{"compound": "Cd16Al2Mg3Te21", "space_group": "Cm, no. 8", "system": "far configuration", "method": "PBEsol", "remark": "doubtful: the cell, or its vacuum, may be too small for this result", "E_int of the pair (< 0 for attraction) [eV]": 0.205}
{"compound": "AgKC2", "space_group": "P4/mmm, no. 123", "system": "neutral Ag(K), 32-atom supercell, referenced to the pure elements", "method": "r2SCAN", "formation energy [eV]": 3.00}
{"compound": "AsNO", "space_group": "Cc", "method": "r2SCAN", "length of lattice vector a [angstrom]": 7.246, "lattice parameter b [angstrom]": 7.069, "c-axis lattice parameter [angstrom]": 4.888, "mass per unit volume [g/cc]": 3.882, "mean NN distance [angstrom]": 1.742, "mean bond length at the As site for 4-fold coordination [angstrom]": 1.751}
{"compound": "V10TiHf", "space_group": "C2/m, no. 12", "method": "HISS", "calculated energy band gap [eV]": 0.00}
{"compound": "GaZn2LiO4", "space_group": "I-42m, no. 121", "system": "neutral V(Zn), 32-atom supercell, referenced to the pure elements", "method": "PBEsol", "formation energy [eV]": 5.98}
{"compound": "ZnCdSSe", "space_group": "Pmn2_1, no. 31", "system": "As(Se), site fraction 1/8", "method": "r²SCAN+SOC", "remark": "doubtful: it includes the strain energy of another functional's geometry", "substitution energy E_sub [eV]": 2.36}
{"compound": "LiNbO3-type MgTiO3", "space_group": "R3c", "system": "Au substituting for Ti, 1 in 8", "method": "LDA+U", "calculated ε(lowest unoccupied) − ε(highest occupied) [eV]": 0.000}
{"compound": "O3-TiNaS2", "space_group": "R-3m, no. 166", "system": "neutral Na(i), 28-atom host supercell", "method": "PBEsol", "electronic density of states near the Fermi level (within about 0.4 eV) [states/eV per atom]": 0.528}
{"compound": "CdMgTe2", "space_group": "C2/m, no. 12", "method": "BLYP", "electronic density of states near the Fermi level (within about 0.2 eV) [states/eV per atom]": 0.325}
{"compound": "NiPt4Ca2Ge3", "space_group": "P-4m2, no. 115", "system": "neutral Ge(Pt) (site 3 of 3), 30-atom supercell, referenced to the pure elements", "method": "r2SCAN", "formation energy [eV]": 1.06}
{"compound": "Zn2Mg2Se3Te", "space_group": "Cm, no. 8", "system": "neutral V(Te), 32-atom supercell, referenced to the pure elements", "method": "AM05", "remark": "doubtful: it includes the strain energy of another functional's geometry", "formation energy [eV]": 3.05}
{"compound": "AuI", "space_group": "C2/m, no. 12", "system": "two-dimensional structure, 2 monolayers", "method": "sX-LDA", "conduction band minimum below the vacuum level [eV]": 3.50}
{"compound": "GaAl2N3", "space_group": "P31m", "method": "SCAN", "calculated energy band gap [eV]": 3.90, "measured": "GaAl2N3 (alloy, P63mc): band gap 4.87 eV (film, optical transmittance and reflectance)"}
{"compound": "CoIr4", "space_group": "I4/m, no. 87", "method": "r2SCAN", "net spin moment [μB/atom]": 0.49}
{"compound": "Sn2SrTe3", "space_group": "Immm, no. 71", "method": "PBEsol", "aggregate shear-wave velocity V_S [km/s]": 1.938, "Debye temperature from elastic constants [K]": 200.2}
{"compound": "orthorhombic PtSi", "space_group": "Pnma, no. 62", "system": "Cd(Si), site fraction 1/16", "method": "PBEsol", "substitution energy E_sub [eV]": 0.53}
{"compound": "CaLiNaBr4", "space_group": "Cm, no. 8", "method": "PBEsol+D3(BJ)", "directional harmonic mean hole mass ⟨1/m_h*⟩⁻¹ [m_0]": 1.326, "Hill shear modulus [GPa]": 10.05, "modulus of elasticity (Hill average) [GPa]": 26.64, "highest Gamma-point phonon wavenumber of the calculated cell [1/cm]": 309.1, "Poisson's ratio from the Hill-averaged bulk and shear moduli": 0.326, "polycrystalline longitudinal elastic wave velocity v_l [km/s]": 3.279}
{"compound": "PbBaF6", "space_group": "R-3, no. 148", "method": "PBEsol", "ΔH_f [eV atom⁻¹]": -2.74}
{"compound": "Hf5Sc3P8", "space_group": "R-3m, no. 166", "system": "Cl(P) (next to 4 Hf and 2 Sc), 12.5% Cl doping", "method": "HSE06", "electronic density of states near the Fermi level (within about 0.4 eV) [states/eV per atom]": 0.246}
{"compound": "Sc2BaSe4O12", "space_group": "P-1, no. 2", "system": "neutral Sc(i), 38-atom supercell, referenced to the pure elements", "method": "r2SCAN", "formation energy [eV]": -2.85}
{"compound": "Bi2Cu2LaS2O4", "space_group": "I4/mmm, no. 139", "system": "neutral Cu(S), 33-atom supercell, referenced to the pure elements", "method": "MS-PBEl", "remark": "doubtful: it includes the strain energy of another functional's geometry", "formation energy [eV]": 1.96}
{"compound": "In2PAs", "space_group": "P4/mmm, no. 123", "system": "Sb(As), site fraction 1/8", "method": "BEEF-vdW", "electronic density of states near the Fermi level (within about 0.4 eV) [states/eV per atom]": 0.534}
{"compound": "BaKSb", "space_group": "P6_3/mmc, no. 194", "system": "(11-20)-oriented surface, 8.9 Å thick", "method": "PBEsol+D3", "conduction band minimum below the vacuum level [eV]": 2.64}
{"compound": "Zn3Hg2S4Se", "space_group": "I-4m2, no. 119", "system": "(100)-oriented surface, 3.9 Å thick", "method": "LDA", "calculated energy band gap [eV]": 2.09}
{"compound": "HfFeNiSi2", "space_group": "I-4m2", "system": "(100) surface, 7.4 Å film", "method": "PBEsol+DMFT", "largest long-lived d-shell local moment in the paramagnetic state [Bohr magnetons]": 0.734, "maximum instantaneous local moment of a d shell [Bohr magnetons]": 1.827, "m*/m_band": 1.468}
{"compound": "GaPtSi", "space_group": "P4/nmm, no. 129", "system": "neutral Pt(Si), 24-atom host supercell", "method": "r²SCAN+D3(BJ)-ATM", "electronic density of states near the Fermi level (within about 0.4 eV) [states/eV per atom]": 0.342}
{"compound": "Nb2AlYO8", "space_group": "C2, no. 5", "method": "PBEsol", "Debye temperature from elastic constants [K]": 548.7}
{"compound": "InAuMg2", "space_group": "P4/mmm, no. 123", "method": "HSE06", "electronic density of states near the Fermi level (within about 0.4 eV) [states/eV per atom]": 0.309}
{"compound": "Pb5S2SeTe2", "space_group": "C2/m, no. 12", "system": "(010)-oriented surface, 4.4 Å thick", "method": "HISS", "calculated energy band gap [eV]": 2.09}
{"compound": "alpha-WO3", "space_group": "P4/ncc, no. 130", "system": "Li(W), site fraction 1/8", "method": "PBEsol", "remark": "doubtful: the moment doesn't fit the electron count, so bands are partly filled on this k-mesh", "total spin magnetic moment of the cell [Bohr magnetons]": 2.532, "highest spin magnetic moment among all atomic sites [Bohr magnetons]": 0.587}
{"compound": "CaSnP2O8", "space_group": "C2/m", "system": "Sb substituting for Sn, 1 in 4", "method": "HSE06", "length of lattice vector a [angstrom]": 8.092, "lattice parameter b [angstrom]": 5.287, "c-axis lattice parameter [angstrom]": 7.248, "⟨d_NN⟩ (dopant site, 6-fold coordination) [angstrom]": 2.117, "relative change in volume per atom [%]": 0.972}
{"compound": "C15 Co2Nb", "space_group": "Fd-3m, no. 227", "system": "Cu(Nb), site fraction 1/8", "method": "r2SCAN", "length of lattice vector a [angstrom]": 6.750, "⟨d_NN⟩ (dopant site, 16-fold coordination) [angstrom]": 2.783, "relative change in volume per atom [%]": 3.445}